* ZnPd5As (P4/mmm): r2SCAN-L atomic volume 16 A^3/atom
* CdAlSbTe (No. 160): r2SCAN atomic volume 32 A^3/atom
* AuIrSe2 (No. 166): r2SCAN atomic volume 22 A^3/atom
* famatinite (Cu3SbS4), uniaxial strain ∥ [100]: -1%: r2SCAN+D3(BJ)+SOC atomic volume 19 A^3/atom; vs experiment: unstrained Cu3SbS4 (I-42m): volume = 19.55 Å³/atom (diffraction)
* Mo4Ni3 (No. 191): EAM (force field) atomic volume 14 A^3/atom
* ordered Bi2S0.5Se0.5Te2 (No. 8): PBEsol+D3(BJ) atomic volume 30 A^3/atom
* LaAuZn2Sn (No. 107): r2SCAN+SOC atomic volume 22 A^3/atom
* Sc2LaCu (P4mm): PET-OMat-S (machine-learned potential) atomic volume 24 A^3/atom
* ordered Cu3Sn0.5Ge0.5 (No. 187): SevenNet-0 (machine-learned potential) atomic volume 14 A^3/atom
* KYTe2 (No. 166): PBEsol atomic volume 34 A^3/atom
* ordered BaTe0.25Se0.75 (No. 166): PET-OMat-S+D3(BJ) (machine-learned potential) atomic volume 38 A^3/atom
* RbK4AgO2Te (No. 123): AM05 atomic volume 31 A^3/atom
* rutile MgF2, rutile-type starting structure: PET-MAD-S 1.6+D3(BJ) (machine-learned potential) atomic volume 11 A^3/atom; vs experiment: volume = 10.88 Å³/atom (diffraction)
* ordered Rb0.5Na0.5InBr2 (No. 10): PBEsol atomic volume 34 A^3/atom
* MnIrCoGe (F-43m), at 12 GPa: PET-OMat-S (machine-learned potential) atomic volume 13 A^3/atom
* Pt2AgZn (No. 123): AM05 atomic volume 15 A^3/atom
* Pd3Al (No. 221): LDA atomic volume 14 A^3/atom
* TiCu2Si (No. 216): HISS atomic volume 13 A^3/atom
* V2PdAsS4 (P-3m1): r2SCAN+SOC atomic volume 17 A^3/atom
* TaFePtPd (No. 119), biaxially strained by -2% in the (001) plane: HSEsol atomic volume 14 A^3/atom
* Ti4InC2As (No. 187): PBEsol atomic volume 14 A^3/atom
* HfZrSi4C6 (Cm): HSE06 atomic volume 12 A^3/atom
* MgHgSiGeAs4 (I-4): AM05 atomic volume 24 A^3/atom
* TiFeCoSi (No. 216), biaxially strained by +1.5% in the (001) plane: PBEsol atomic volume 11 A^3/atom
* LaCeY6Ag4 (No. 139): LDA (remark: doubtful) atomic volume 24 A^3/atom
* Cd5HgO6 (No. 12): r2SCAN+D3(BJ)-ATM atomic volume 13 A^3/atom
* LaFe2SbAs (No. 63): PBEsol atomic volume 19 A^3/atom
* SrRh2B2N (No. 139), under 5 GPa: r2SCAN+SOC atomic volume 12 A^3/atom
* Tl2SnSTe2 (No. 156): HSE06 atomic volume 31 A^3/atom
* V6MoRh (Cmmm): r2SCAN atomic volume 13 A^3/atom
* ScIr2In (No. 225): SevenNet-0 (machine-learned potential) atomic volume 17 A^3/atom
* ordered Cd0.5Hg0.25Zn0.25Se (No. 25): r2SCAN atomic volume 27 A^3/atom